Q: What does DFT-r2SCAN give for TaNbRu2 (space group P4mm) (+1.5% biaxial strain in the (110) plane)?
A: The atomic volume is 16.1 Å3/atom.

Q: What does DFT-PBE give for RuCo2NiSi4 (space group R-3m, No. 166) (uniaxially strained by -1.2% along [11-20])?
A: The atomic volume is 11.4 Å3/atom.

In experiments on Al (Fm-3m), the volume is 16.60 Å³/atom (diffraction).
Q: What does DFT-PBEsol give for fcc Al?
A: The atomic volume is 16.2 Å3/atom.

Q: What does DFT-PBEsol give for W7Nb (space group P-4m2)?
A: The atomic volume is 16.1 Å3/atom.

Task: estimate the DFT-PBEsol result for Ag3Cu3SnSb (space group Pmm2) (-1% biaxial strain in the (001) plane).
Answer: atomic volume 16.3 Å3/atom

Task: estimate the DFT-r2SCAN result for In2GaAlO6 (space group Cm).
Answer: atomic volume 11.7 Å3/atom

Task: estimate the DFT (LDA) result for Be2Hf2AlSb (space group P-6m2, No. 187) (biaxially strained by +1.6% in the (0001) plane).
Answer: atomic volume 15.9 Å3/atom

Q: What does DFT-PBEsol give for Si3C (space group P3m1)?
A: The atomic volume is 14.5 Å3/atom.

Task: estimate the DFT-PBE result for Co2NiSn2S2 (space group C2/m) (-1.5% biaxial strain in the (001) plane).
Answer: atomic volume 15.9 Å3/atom

Q: What does DFT-PBEsol give for FePCl (space group Pmn21, No. 31)?
A: The atomic volume is 14.4 Å3/atom.

Task: estimate the DFT-PBE result for Sr2ZrTiO6 (space group Amm2, No. 38).
Answer: atomic volume 13.7 Å3/atom

Task: estimate the PBE+D3(BJ) result for CdSn2ZnO4 (space group P4mm, No. 99).
Answer: atomic volume 17.0 Å3/atom

As measured, unstrained Ti3O5 (C2/m) has a volume of 10.93 Å³/atom (diffraction).
Q: What does DFT-r2SCAN give for Ti3O5 (space group C2/m, No. 12) (biaxially strained by +1% in the (100) plane)?
A: The atomic volume is 11.0 Å3/atom.

Experiment gives BaMoO4 (I41/a) a volume of 16.67 Å³/atom (298 K, diffraction).
Q: What does WC give for scheelite-type BaMoO4 (space group I41/a)?
A: The atomic volume is 16.3 Å3/atom.

Q: What does rigid-ion Morse (force field) give for Mg2TiGeO6 (space group R3, No. 146) (biaxially strained by +1.5% in the (0001) plane)?
A: The atomic volume is 10.5 Å3/atom.

Task: estimate the DFT-r2SCAN result for SnCdSe2 (space group P4/mmm, No. 123).
Answer: atomic volume 25.0 Å3/atom